Calculated properties

orthorhombic barium carbonate in Pnma, orthorhombic
functional: PBEsol
remark: without LO-TO splitting
ω_max(Γ): 1506 1/cm
experimental value: highest zone-centre phonon = 1520 cm⁻¹ (unpolarised Raman)

rock-salt hafnium mononitride in Fm3̄m, cubic
functional: vdW-DF-cx
bulk modulus B0: 281 GPa
experimental value: bulk modulus = 306 GPa (rock salt, from single-crystal elastic constants)

AuTe2I in Pmma, +3% biaxial strain in the (010) plane
functional: PBE+D3
calculated electronic band gap: 0.00 eV

titanium(II) sulfide in P6̄m2, hexagonal, -2% uniaxial strain along [0001]
functional: GFN1-xTB (tight binding)
electronic DOS in a window of about ±0.2 eV centered on the Fermi energy: 2.117 states/eV per atom
mean magnitude of the group velocity on the Fermi surface: 0.598 10⁵ m/s
strain energy Es: 3.328 meV per atom
uniaxial normal stress (compression negative): -2.624 GPa